DFT results

Hf<sub>2</sub>TiO<sub>6</sub> [I4/mmm] by PBEsol -> density 9.149 g/cm³, mean distance to the nearest neighbour 2.134 Å, lattice constant a 3.500 Å, lattice constant c 14.84 Å, mean distance from the Ti site to its 8 nearest neighbours 2.116 Å
rutile HfO<sub>2</sub> by LDA -> density 9.634 g/cm³, mean distance to the nearest neighbour 2.060 Å, lattice constant a 4.777 Å, lattice constant c 3.180 Å, mean distance from the Hf site to its 6 nearest neighbours 2.063 Å; vs experiment: HfO2 (phase not stated): density 10.2 g/cm³
Pt2GeSi [P21/m] by PBEsol -> density 13.10 g/cm³, mean distance to the nearest neighbour 2.440 Å, lattice constant a 5.652 Å, lattice constant b 3.654 Å, lattice constant c 6.024 Å, β of the conventional cell 90.30 °
MgBr<sub>2</sub> [R-3m] by PBE+D3(BJ) -> density 3.863 g/cm³, mean distance to the nearest neighbour 2.670 Å, lattice constant a 3.814 Å, lattice constant c 18.85 Å, mean distance from the Br site to its 3 nearest neighbours 2.670 Å; vs experiment: MgBr2 (P-3m1): density 3720 kg/m³, or 3.72 g/cm³ (298 K)
tetradymite-type Sb2SeTe2 [R-3m] by PBE+D3(BJ) -> density 6.464 g/cm³, mean distance to the nearest neighbour 2.987 Å, lattice constant a 4.188 Å, lattice constant c 29.32 Å, mean distance from the Sb site to its 6 nearest neighbours 2.990 Å; vs experiment: a = 4.188, c = 29.937 Å (tetradymite type)
AuZn<sub>2</sub> [I4/mmm] by PBEsol -> density 12.11 g/cm³, mean distance to the nearest neighbour 2.697 Å, lattice constant a 3.299 Å, lattice constant c 8.256 Å, mean distance from the Zn site to its 14 nearest neighbours 2.882 Å
trigonal Se [P3<sub>2</sub>21] by PBE -> density 4.425 g/cm³, mean distance to the nearest neighbour 2.404 Å, lattice constant c 5.048 Å, mean distance from the Se site to its 2 nearest neighbours 2.404 Å; vs experiment: density 4810 kg/m³, or 4.81 g/cm³ (grey), a = 4.364, c = 4.959 Å (hexagonal, 299 K, X-ray diffraction)
Mg<sub>3</sub>Zn<sub>4</sub>O<sub>7</sub> [Cm], ordering with Cm symmetry, 43% of pairs unlike by r²SCAN -> density 4.475 g/cm³, mean distance to the nearest neighbour 1.968 Å, lattice constant a 14.06 Å, lattice constant b 3.228 Å, lattice constant c 7.878 Å, β of the conventional cell 112.1 °
cubic BiGaO<sub>3</sub> by PBEsol -> density 9.488 g/cm³, mean distance to the nearest neighbour 2.086 Å, lattice constant a 3.853 Å, mean distance from the Bi site to its 12 nearest neighbours 2.724 Å
HfNbCSi [R3m] by PBE -> density 8.659 g/cm³, mean distance to the nearest neighbour 2.355 Å, lattice constant a 3.222 Å, lattice constant c 19.93 Å, mean distance from the Hf site to its 3 nearest neighbours 2.255 Å
Th2In [I4/mcm] by r²SCAN -> density 10.40 g/cm³, mean distance to the nearest neighbour 3.225 Å, lattice constant a 7.840 Å, lattice constant c 6.014 Å, mean distance from the In site to its 2 nearest neighbours 3.007 Å; vs experiment: a = 7.787, c = 6.113 Å
SiC<sub>3</sub>O<sub>8</sub> [C2] by PBEsol -> density 3.079 g/cm³, mean distance to the nearest neighbour 1.390 Å, lattice constant a 5.929 Å, lattice constant b 5.904 Å, lattice constant c 5.921 Å, β of the conventional cell 90.32 °
TiMoCo<sub>2</sub> [Cmmm] by PBEsol -> density 8.710 g/cm³, mean distance to the nearest neighbour 2.575 Å, lattice constant a 5.312 Å, lattice constant b 7.005 Å, lattice constant c 2.681 Å, mean distance from the Ti site to its 12 nearest neighbours 2.606 Å
PdSe<sub>2</sub> [P6<sub>3</sub>/mmc] by rev-vdW-DF2 -> density 7.103 g/cm³, mean distance to the nearest neighbour 2.566 Å, lattice constant a 3.599 Å, lattice constant c 11.02 Å, shortest distance from Pd to another atom 2.566 Å; vs experiment: PdSe2 (distorted pyrite-type orthorhombic, Pbca): density 6.77 g/cm³
MoCoAl<sub>4</sub> [R-3m] by PBE -> density 4.402 g/cm³, mean distance to the nearest neighbour 2.453 Å, lattice constant a 3.887 Å, lattice constant c 22.72 Å, mean distance from the Mo site to its 6 nearest neighbours 2.631 Å
BaPtGe [P2<sub>1</sub>3] by PBEsol -> density 8.763 g/cm³, mean distance to the nearest neighbour 2.687 Å, lattice constant a 6.746 Å, mean distance from the Ge site to its 3 nearest neighbours 2.429 Å; vs experiment: a = 6.747 Å (diffraction)